DFT (LDA) run on Ag2SiS3 [Cmc21] finished: average volume per atom = 20 A^3/atom
DFT-r2SCAN run on In2GeS [#122] finished: average volume per atom = 28 A^3/atom
r2SCAN+D3(BJ) run on Ta2CSe2 [#12] finished: average volume per atom = 17 A^3/atom
r2SCAN+D3(BJ) run on V5Si [#65] finished: average volume per atom = 13 A^3/atom
DFT-PBEsol run on ZrMn6Ge6 [P6/mmm] finished: average volume per atom = 14 A^3/atom [measured: volume = 14.27 Å³/atom (diffraction)]
PET-OMAD-S (machine-learned potential) run on Cs2AgBiCl6 [I4/m] finished: average volume per atom = 30 A^3/atom [measured: Cs2AgBiCl6 (Fm-3m): volume = 31.43 Å³/atom (293 K, diffraction)]
r2SCAN+D4 run on Ag4Cu3 [#12] finished: average volume per atom = 15 A^3/atom
DFT-PBEsol run on Zr2CoNiBi2 [#115] finished: average volume per atom = 20 A^3/atom
SevenNet-l3i5 (machine-learned potential) run on La3YAg4O4 [#107] finished: average volume per atom = 22 A^3/atom
DFT-PBEsol run on Ta3VW4 [#123] finished: average volume per atom = 16 A^3/atom
DFT-r2SCAN run on Sn5SiGe4 [#8] finished: average volume per atom = 28 A^3/atom
BEEF-vdW run on CoAl2 [#225] finished: average volume per atom = 15 A^3/atom
DFT (LDA) run on TlHgInBr5Cl [#1] (remark: doubtful: it relaxed to a cell whose proportions differ from the given one's by over 8%) finished: average volume per atom = 30 A^3/atom
DFT-PBEsol run on Na2NiO3 [#12] finished: average volume per atom = 10 A^3/atom
optPBE-vdW run on 2H-WTe2 finished: average volume per atom = 27 A^3/atom
PET-OMat-S (machine-learned potential) run on YAgSe2 [#10] finished: average volume per atom = 27 A^3/atom